Simulation summary

compound	space group	case	method	remark	result	observed
Co3Ho2C6	Cmmm	-	GGA-PBE	-	unit cell dimension a 7.259 angstrom; lattice parameter b 7.912 angstrom; cell length c 3.529 angstrom	-
PbSb2O6-type CaSb2O6	P-31m	+2.25% [1-100] uniaxial strain, lateral dimensions fixed	SevenNet-0 (machine-learned potential)	-	elastic strain energy 4.655 meV per atom; uniaxial stress σ (positive in tension) 4.723 GPa	-
ordered Si2.5Ge0.5N4	Pm	-	GGA-PBE	-	theoretical minimum direct band gap 4.075 eV	-
Ni5Pt	P2/m	under uniaxial strain of +2.25% in the [010] direction	MACE-MPA-0 (machine-learned potential)	-	elastic strain energy 4.217 meV per atom; uniaxial stress σ (positive in tension) 4.804 GPa	-
SnCs4O4	C2/c	-	HSE06@PBE	-	theoretical minimum direct band gap 3.891 eV	-
GaInNSb	Pm	-	GGA-PBEsol	-	formation energy from the elements 0.06 eV/atom	-
ordered HgS0.625Se0.375	P3m1	-	PET-OMat-S (machine-learned potential)	-	Hill shear modulus 15.68 GPa; VRH-averaged elastic modulus E 42.14 GPa; elastic stiffness coefficient c11 66.98 GPa; elastic stiffness coefficient c12 37.21 GPa; elastic stiffness coefficient c13 29.66 GPa; elastic stiffness coefficient c33 77.98 GPa	-
CdPb3SSe3	R3m	+1% (0001) biaxial strain	GGA-PBEsol	-	mean atomic volume 26.3 Å^3/atom	-
ordered Cs0.5K0.5I	P-3m1	-	HSE06@PBE	-	theoretical band gap Eg 4.66 eV	-
Ga4PAs3	R3m	+1% biaxial strain in the (0001) plane	PET-OMat-S (machine-learned potential)	-	mean atomic volume 23.4 Å^3/atom	-
RuZrPb2O6	I4/m	-	optB88-vdW	-	electronic density of states near the Fermi level (within about 0.2 eV) 0.306 states/eV per atom; spin polarization ratio near the Fermi energy -88.66 %; maximum local spin moment 1.322 μB	-
wurtzite AlSb	-	-	CHGNet 0.3.0 (machine-learned potential)	-	mean atomic volume 30.0 Å^3/atom	AlSb (F-43m): volume 28.86 Å³/atom (diffraction)
fluorite TiO2	Fm-3m	-	GGA-PBE	-	ρ 4.724 g/cm^3; average distance from each atom to its closest neighbor 2.089 angstrom; unit cell dimension a 4.824 angstrom; avg. NN distance at the Ti site (8 neighbors) 2.089 angstrom	TiO2 (rutile, P42/mnm): density 4.24 g/cm³ (specific gravity)
ordered TiGe0.5Si1.5	C222	under uniaxial strain of -1.2% in the [001] direction	MACE-MPA-0 (machine-learned potential)	-	elastic strain energy 1.580 meV per atom; uniaxial stress σ (positive in tension) -2.894 GPa	-
MgO	Fm-3m	+3% biaxial strain in the (111) plane	rigid-ion Morse (force field)	-	elastic strain energy 17.06 meV per atom; mean in-plane normal stress in the tension-positive convention 9.105 GPa	-
VReS2Te2	P-6m2	-	r2SCAN+rVV10	-	electronic density of states near the Fermi level (within about 0.2 eV) 0.545 states/eV per atom	-
MoTa5C6	C2/m	+5.4% shear deformation between [010] and [001]	LAK	-	electronic density of states near the Fermi level (within about 0.4 eV) 0.321 states/eV per atom	-
Ge3Si11	Imm2	at p = 1.5 GPa	GGA-PBEsol	-	theoretical band gap Eg 0.34 eV	-
ordered LiTa0.5Nb0.5O3	I4mm	-	GGA-PBEsol	-	theoretical band gap Eg 1.98 eV	-
Bi2YO4Cl	P4/mmm	+0.75% (110) biaxial strain	BLYP	-	theoretical minimum direct band gap 1.749 eV	-
MnCl2	C2/m	-	DFT-LDA	-	theoretical band gap Eg 1.43 eV	-
Zn2HgPAs	P4mm	-	DFT-LDA	-	mean atomic volume 20.1 Å^3/atom	-
ordered Sn0.3Si0.7	I-4m2	under uniaxial strain of -0.75% in the [001] direction	PET-OMAD-S (machine-learned potential)	-	mean atomic volume 23.7 Å^3/atom	-
BiCd2	P6/mmm	-	PET-OMat-S (machine-learned potential)	without LO-TO splitting	ω_max(Γ) 121 cm⁻¹	-
ReAgS4	I4_1/amd	-	SCAN	-	mean atomic volume 25.5 Å^3/atom	-
InSbSTe2	-	two-dimensional structure	GGA-PBE	doubtful	ionization potential (IP) 4.64 eV	-
PbZrBa2O6	P4/mmm	-	SevenNet-l3i5 (machine-learned potential)	-	mean atomic volume 15.9 Å^3/atom	-
CuAu-ordered GaAs0.5P0.5	P-4m2	-	PET-OMat-S (machine-learned potential)	-	bulk modulus B0 66 GPa	-
Mn	Fmmm	at p = 10 GPa	GGA-PBEsol	-	magnetization M 0.00 Bohr magnetons per atom	-
LiGaTaP3	Ama2	-	GGA-PBEsol	-	electronic density of states near the Fermi level (within about 0.4 eV) 0.310 states/eV per atom	-
AlTaN	P4/nmm	-	r²SCAN	-	electronic density of states near the Fermi level (within about 0.2 eV) 0.358 states/eV per atom	-
Ga2Te5	I4/m	-	GGA-PBE	-	theoretical band gap Eg 0.97 eV	Ga2Te5 (I4/m): smallest direct gap 1.36 eV (film, optical absorption corrected for scattering)